DFT results

At the SevenNet-0 (machine-learned potential) level, RuNi3Ge4 in Pm (+2.4% uniaxial strain along [001]) (remark: doubtful: it relaxed to a cell whose proportions differ from the given one's by over 8%) shows a volume of 14.1 Å³ per atom.
At the rigid-ion Morse (force field) level, Ti2CaSrO6 in I-42m (+0.8% biaxial strain in the (001) plane) shows a volume of 11.8 Å³ per atom.
At the MACE-MPA-0+D3(BJ) (machine-learned potential) level, Si2CO2 in I-4m2 (remark: doubtful: it relaxed to a cell whose proportions differ from the given one's by over 8%) shows a volume of 11.8 Å³ per atom.
According to PBE, Li2HSeCl in Imma has a volume of 20.9 Å³ per atom.
At the PBEsol level, AlCoO3 in R-3 shows a volume of 8.5 Å³ per atom.
According to rVV10, Ga2NP in P-3m1 (at 1.5 GPa) has a volume of 17.5 Å³ per atom.
According to PBE, Al2GaNAs2 in Imm2 has a volume of 18.7 Å³ per atom.
According to PET-OMat-S+D3(BJ) (machine-learned potential), Ti3La2Li2O10 in I4/mmm (-0.75% biaxial strain in the (110) plane) has a volume of 11.3 Å³ per atom.
According to PET-OMat-S+D3(BJ) (machine-learned potential), Cs2TiF6 in P-3m1 has a volume of 18.8 Å³ per atom. Measurements on it find a volume of 18.59 Å³/atom (295 K, diffraction).
According to PBE, Mn4TmC4 in P4_2/nmc has a volume of 9.2 Å³ per atom.
At the SevenNet-l3i5 (machine-learned potential) level, NaBiTi2O6 (BNT) in Fm-3m shows a volume of 11.8 Å³ per atom.
At the PET-OMAD-S (machine-learned potential) level, Sc2BC2 in I4/mmm shows a volume of 11.5 Å³ per atom.
At the PET-OMat-S (machine-learned potential) level, Ni2IrSi6 in I4/mmm (at 4.5 GPa) shows a volume of 13.7 Å³ per atom.
According to PET-OMAD-S (machine-learned potential), rhombohedral cesium tribromogermanate in R3m (+2% biaxial strain in the (0001) plane) has a volume of 34.4 Å³ per atom.
At the PBEsol level, Ta2O5 in Cmmm (-0.8% biaxial strain in the (001) plane) shows a volume of 13.6 Å³ per atom. In experiments on unstrained Ta2O5 (Pmmm), the volume is 12.73 Å³/atom (diffraction).
According to MACE-MPA-0 (machine-learned potential), Zn6CdO7 in R3m has a volume of 13.0 Å³ per atom.